First-principles data

We ran mBEEF on CdLaAu2Zn2 [P-3m1, trigonal] (uniaxial [11-20] strain of +2.25%) and found that its N(E) within ~0.2 eV of EF is 0.508 states/eV per atom.
We ran vdW-DF-cx on MgLaNi2In2 [P-3m1, trigonal] and found that its N(E) within ~0.2 eV of EF is 0.795 states/eV per atom.
We ran vdW-DF2 on Cr2Pd3Pt5 [Pm, monoclinic] (AFM, alternating (001) planes) and found that its N(E) within ~0.2 eV of EF is 1.218 states/eV per atom and its largest local magnetic moment (spin contribution) is 2.873 Bohr magnetons.
When VPt2Se6 [P-3m1] (on the lattice of VPt2S6) is calculated with LDA, the N(E) within ~0.2 eV of EF is 0.397 states/eV per atom, the spin polarisation of the electronic states near the Fermi level is 40.82 % and the largest local magnetic moment (spin contribution) is 1.126 Bohr magnetons.
We ran vdW-DF2 on LuMn2Ge2 [I4/mmm, tetragonal] and found that its N(E) within ~0.2 eV of EF is 0.693 states/eV per atom, its spin polarisation of the electronic states near the Fermi level is -17.22 % and its largest local magnetic moment (spin contribution) is 2.497 Bohr magnetons. In experiments on LuMn2Ge2 (I4/mmm), the ordered moment is 2.32 μB (polycrystal, for Mn, 2 K, neutron powder diffraction).
We ran HSE12s on AlB2-type NbB2 and found that its N(E) within ~0.2 eV of EF is 0.286 states/eV per atom and its Fermi velocity averaged over the Fermi surface is 10.03 10⁵ m/s.
When Nb5MoSn2 [P-4m2, tetragonal] ((001) biaxial strain, ε = -1%) is calculated with r²SCAN, the N(E) within ~0.2 eV of EF is 0.952 states/eV per atom, the total energy per atom referenced to zero strain is 3.962 meV atom⁻¹ and the average in-plane stress (tensile positive) is -3.596 GPa.
When V7Mo2 [C2/m, monoclinic] is calculated with PBEsol, the N(E) within ~0.2 eV of EF is 1.332 states/eV per atom.